DFT results

BiSbSeTe2 (space group Imm2); PET-OMat-S (machine-learned potential); mean atomic volume: 32.1 Å³ per atom
MnCoB2 (space group I-4m2, tetragonal); PBE; mean atomic volume: 8.0 Å³ per atom
wurtzite BP (space group P63mc), +1% biaxial strain in the (0001) plane; LDA; mean atomic volume: 11.5 Å³ per atom [experiment: unstrained BP (F-43m): volume = 11.77 Å³/atom (diffraction)]
SnSi3 (space group R3m, rhombohedral), +0.5% uniaxial strain parallel to [11-20]; AM05; mean atomic volume: 23.8 Å³ per atom
TaMoCo6 (space group P4/mmm); PBE; mean atomic volume: 11.8 Å³ per atom
AlB2N3 (space group Cmcm, orthorhombic); LDA; mean atomic volume: 9.0 Å³ per atom
BST50 (space group Pm, monoclinic), -1.5% uniaxial strain parallel to [100]; PBE; mean atomic volume: 12.8 Å³ per atom
In3AlN4 (space group Pm, monoclinic), (001) plane strained biaxially by +3%; PET-OMAD-S (machine-learned potential); mean atomic volume: 14.6 Å³ per atom
zinc-blende SiGe, (001) plane strained biaxially by -1%; Tersoff (force field); mean atomic volume: 21.0 Å³ per atom
Ti (space group Fm-3m); LDA; mean atomic volume: 16.0 Å³ per atom [experiment: Ti (P63/mmc): volume = 17.66 Å³/atom (diffraction)]
Co3NiSi8 (space group R-3m), at 10 GPa; PBE; mean atomic volume: 12.3 Å³ per atom
B2 cesium bromide, pressure: 3 GPa; PET-MAD-S 1.6 (machine-learned potential); mean atomic volume: 35.0 Å³ per atom
KSnH3 (space group Pm-3m, cubic); PET-OMat-S (machine-learned potential); mean atomic volume: 16.7 Å³ per atom
Pb2SSe (space group R-3m); MACE-MPA-0 (machine-learned potential); mean atomic volume: 28.7 Å³ per atom
TiYSc2O6 (space group P4/mmm, tetragonal); MACE-MPA-0 (machine-learned potential); mean atomic volume: 12.8 Å³ per atom
γ-TiCu (space group P4/nmm), at 6 GPa; EAM (force field); mean atomic volume: 14.1 Å³ per atom [experiment: TiCu (P4/nmm) at ambient pressure: volume = 14.22 Å³/atom (diffraction)]
HfZr2TiO8 (space group Cm, monoclinic); PBE; mean atomic volume: 13.7 Å³ per atom
WMoN2 (space group P-3m1), -1% biaxial strain in the (0001) plane; MACE-MPA-0 (machine-learned potential); mean atomic volume: 9.8 Å³ per atom
NbWV2Ge8 (space group Pmmm); PBE+rVV10L; mean atomic volume: 15.4 Å³ per atom
CdHgSe2 (space group P3m1, trigonal), +2.4% uniaxial strain parallel to [1-100]; PET-OMAD-S (machine-learned potential); mean atomic volume: 28.6 Å³ per atom
CoAgGaSb (space group Pmn2_1, orthorhombic); PET-OMat-S (machine-learned potential); mean atomic volume: 17.6 Å³ per atom
Cd6S5Te (space group P3m1, trigonal); PET-OMat-S (machine-learned potential); mean atomic volume: 27.7 Å³ per atom
CoAg (space group P-6m2, hexagonal), -3% uniaxial strain parallel to [11-20]; EAM (force field); mean atomic volume: 14.1 Å³ per atom
GaAl5N6 (space group R3, rhombohedral); PBEsol; mean atomic volume: 10.6 Å³ per atom